DFT results

r2SCAN gives the Sc-Pt compound Sc5Pt2 (C2/c) a volume of 22 Å³/atom.
r2SCAN+rVV10 gives Pb3I2Br4 (P-3m1) a lowest zone-center optical phonon frequency of 15 cm^-1, a max. Gamma-point phonon frequency (incl. LO/TO splitting) of 140 cm^-1 and a lowest principal static relative permittivity of 5.27.
r2SCAN gives TaH3As2O9 (Cc) an E_f of -1.6 eV atom⁻¹.
HSE06 predicts that zirconium titanium tin oxide (Zr2TiSnO8) (P2) has a net spin moment of 0.0 μ_B/atom.
r2SCAN gives tetragonal KBH4 an E_f of -0.5 eV atom⁻¹. As measured, KBH4 (crystalline, Fm-3m) has a formation enthalpy of -228.8 kJ/mol (powder, 298.15 K).
r2SCAN predicts that KI3Br2 (P21/m) has a net spin moment of 0.0 μ_B/atom.
r2SCAN+D4 gives DySCl (Pmmn) a lowest zone-center optical phonon frequency of 64 cm^-1, a max. Gamma-point phonon frequency (incl. LO/TO splitting) of 353 cm^-1 and a lowest principal static relative permittivity of 5.29.
r2SCAN gives sodium vanadium oxide (Na3VO4) (P21) a calculated density of 2.79 g/cm3 and a cohesive energy of 4.74 eV atom⁻¹. Experimentally, Na3VO4 (cubic) has a density of 2.722 g/cm³.
r2SCAN+rVV10 gives Sc2Te3 (Immm) a total (electronic + ionic) dielectric constant of 23.
r2SCAN+D3 predicts that SbBr3 (R3c) has a net spin moment of 0.0 μ_B/atom.
r2SCAN predicts that Sc2(CN2)3 (P63/mcm) has an ε_inf of 4.19, a lowest zone-center optical phonon frequency of 35 cm^-1 and a max. Gamma-point phonon frequency (incl. LO/TO splitting) of 2274 cm^-1.
r2SCAN gives cesium lead fluoride (CsPbF3) (R3c) a total (electronic + ionic) dielectric constant of 14.